DFT (r2SCAN) run on zinc-blende InSb (F-43m, cubic), ε = +1% along [111], all other strain components zero (remark: without LO-TO splitting) finished: maximum zone-center phonon frequency (no LO-TO splitting) = 171 cm^-1; vs observed: unstrained InSb (zinc blende, F-43m): highest zone-centre phonon = 180 cm⁻¹ (Raman spectroscopy)
rVV10 run on cubic PtHfSi (F-43m, cubic) (remark: without LO-TO splitting) finished: maximum zone-center phonon frequency (no LO-TO splitting) = 244 cm^-1
PET-OMat-S (machine-learned potential) run on rhombohedral CrNb2HfC4 (R3m, rhombohedral) (remark: without LO-TO splitting) finished: maximum zone-center phonon frequency (no LO-TO splitting) = 647 cm^-1
SevenNet-l3i5 (machine-learned potential) run on Li2VSe2 (P-4m2) (remark: without LO-TO splitting) finished: maximum zone-center phonon frequency (no LO-TO splitting) = 371 cm^-1
DFT (PBE) run on zinc-blende AlP (F-43m), -2.4% biaxial strain in the (110) plane (remark: without LO-TO splitting) finished: maximum zone-center phonon frequency (no LO-TO splitting) = 449 cm^-1; vs observed: unstrained AlP (zincblende, F-43m): zone-centre TO phonon = 54.5 meV
DFT (PBEsol) run on trigonal BeHgS2 (P3m1, trigonal) (remark: without LO-TO splitting) finished: maximum zone-center phonon frequency (no LO-TO splitting) = 582 cm^-1
PET-OMat-S+D3(BJ) (machine-learned potential) run on Bi2Te3, nanosheet, +1% in-plane biaxial strain (remark: without LO-TO splitting) finished: maximum zone-center phonon frequency (no LO-TO splitting) = 143 cm^-1
SevenNet-0 (machine-learned potential) run on orthorhombic FeCaSr2O4 (Pmmm, orthorhombic) (remark: without LO-TO splitting) finished: maximum zone-center phonon frequency (no LO-TO splitting) = 554 cm^-1